V₂Ru₄ZnSn intermetallic (space group P4/mmm, #123) was studied in HSE06, where its volume equals 13.8 Å³/atom.
Within r2SCAN, the magnesium gold oxide MgAu₂O₃ (space group P6₃22, #182) is found to have a theoretical band gap of 0.58 eV.
Within r²SCAN+U, Rh2MoO6 (space group P42/mnm) is found to have a net moment of 0.00 μB/atom.
Within r2SCAN, the yttrium chromium sulfide YCrS₃ (space group Pnma, #62) is found to have an electrons' distance to the next band at their edge of 0.06 eV, a holes' least distance to the next band, among the states near their edge of 0.00 eV, a hole mass in the lightest direction of 1.65 mₑ, a hole mass in the heaviest direction of 5.08 mₑ, a distance from the holes' edge to the other spin's of 0.02 eV and a holes' distance to the next band at their edge of 0.28 eV.
When Gd3Ga5O12 (Ia-3d) is measured, the bulk modulus is 169 GPa (X-ray diffraction in a diamond-anvil cell to 10.2 GPa). Within r2SCAN, Gd₃Ga₅O₁₂ garnet is found to have a bulk modulus of 173 GPa.
Within r2SCAN, Cu₃Zn₂AsO₆ (space group R3̄c, #167) (temperature: 300) is found to have a lattice thermal conductivity along c at 300 K by the Boltzmann equation in r2SCAN of 7.45 W/(m K) and a rise in the lattice thermal conductivity in r2SCAN at 300 K with one isotope of each element of 1.2 %.
Within an independent-particle absorption spectrum (r²SCAN+D4, shifted to HSE06's gap), Ge8Te7Se (space group R3m) is found to have a theoretical height of the onset of absorption above the band gap of 0.34 eV, a birefringence at 589 nm of 0.088 and a refractive index at 589 nm of 5.62.
The (010) surface of Cs4HgCdSn2 (space group P-1) was studied in r²SCAN+rVV10 (remark: perhaps lowered by a distortion), where its surface energy equals 0.25 J/m2.
Within HSE06, potassium hexafluoronickelate (space group R3̄m, #166) is found to have a theoretical least direct gap of 4.33 eV.
Within r2SCAN, SnGeS₂ (space group Pmn2₁, #31) is found to have an electrons' distance to the next band at their edge of 1.29 eV, a holes' least distance to the next band, among the states near their edge of 0.14 eV, a hole mass in the lightest direction of 0.26 mₑ, a hole mass in the heaviest direction of 2.91 mₑ, a distance from the holes' edge to the other spin's of 0.00 eV and a holes' distance to the next band at their edge of 0.49 eV.
Within PBEsol, the (101̄0) facet of hafnium titanium rhodium antimonide Hf₂Ti₃RhSb₃ (space group P6₃/mcm, #193) is found to have a surface energy of 1.25 J/m2.
The (101̄2) facet of tantalum vanadium silicide Ta₂V₃Si (space group P6₃/mmc, #194) was studied in r2SCAN, where its surface energy equals 2.94 J/m2.